Calculations on K3BSb2 (C2/c) with DFT (r2SCAN) yield a volume of 37.0 Å³ per atom. With DFT (r2SCAN), we obtain for Sc2Au2Zn3 (C2/m) (+2.4% biaxial strain in the (100) plane) a volume of 17.9 Å³ per atom. Calculations on ordered Sn0.25Ge0.75Se0.75Te0.25 (Pm, no. 6) (+1.2% biaxial strain in the (001) plane) with r2SCAN+rVV10 yield a volume of 26.4 Å³ per atom. With optB88-vdW, we obtain for GeP (P-3m1, no. 164) a volume of 21.6 Å³ per atom. Experimentally, GeP (C2/m) has a volume of 20.75 Å³/atom (90 K, diffraction). Calculations on ordered Zr0.5Ti0.5Si (Pmm2, no. 25) (at 9 GPa) with DFT (r2SCAN) yield a volume of 15.2 Å³ per atom. Calculations on cubic Nb3Sn with HSE12s yield a volume of 18.4 Å³ per atom. Measurements on it find a volume of 18.42 Å³/atom (diffraction). With DFT (PBEsol), we obtain for ordered Mg0.5Cd0.5SiAs2 (Aem2, no. 39) a volume of 23.8 Å³ per atom. Calculations on Ag2InSbSe4 (Fmm2, no. 42) with hybrid DFT (HSE06) yield a volume of 28.4 Å³ per atom. With DFT (r2SCAN), we obtain for UNi2Si2 (P4/nmm) (remark: not the ground state; doubtful) a volume of 14.8 Å³ per atom. Measurements on UNi2Si2 (I4/mmm) find a volume of 15.01 Å³/atom (diffraction). Calculations on Lu2AuCu (Pmc2_1, no. 26) with DFT (r2SCAN) yield a volume of 21.2 Å³ per atom. Calculations on Cd5Mg2Se7 (R3m, no. 160) with DFT (r2SCAN) yield a volume of 28.1 Å³ per atom. Calculations on PtAg3Ga4 (R3, no. 146) with vdW-DF3-opt2 yield a volume of 16.6 Å³ per atom. With DFT (PBEsol), we obtain for VPd5 (Cmmm, no. 65) (-0.8% biaxial strain in the (100) plane) a volume of 14.1 Å³ per atom. With DFT (r2SCAN), we obtain for Sc2IrRuCo4C2 (I4/mmm) a volume of 12.1 Å³ per atom. Calculations on CrIr3 (P6_3/mmc, no. 194) with SevenNet-l3i5 (machine-learned potential) yield a volume of 13.8 Å³ per atom. With EAM (force field), we obtain for NiAu7 (I4/mmm) (remark: doubtful) a volume of 16.3 Å³ per atom. Calculations on Ba2AgAuIn (Imm2, no. 44) with DFT (PBEsol) yield a volume of 29.7 Å³ per atom. With SevenNet-0+D3(BJ) (machine-learned potential), we obtain for In2GaBNP3 (P1, no. 1) a volume of 17.4 Å³ per atom. Calculations on AlB4NP4 (R3m, no. 160) (at 10 GPa) with hybrid DFT (HSE06) yield a volume of 11.0 Å³ per atom. Calculations on BaSrNiSbO6 (F-43m, no. 216) with DFT (PBEsol) yield a volume of 12.3 Å³ per atom. With SCAN+rVV10, we obtain for NbCr3C4 (Pm-3m, no. 221) (-2% biaxial strain in the (001) plane) (remark: doubtful) a volume of 9.4 Å³ per atom. With DFT (PBEsol), we obtain for MnPd7 (Cmmm, no. 65) a volume of 14.4 Å³ per atom. With PET-MAD-S 1.6 (machine-learned potential), we obtain for RuZn7 (Fm-3m, no. 225) (+2% uniaxial strain along [001]) a volume of 13.9 Å³ per atom. Calculations on BiGaO3 (P4mm, no. 99) with r2SCAN+D3(BJ) yield a volume of 12.7 Å³ per atom.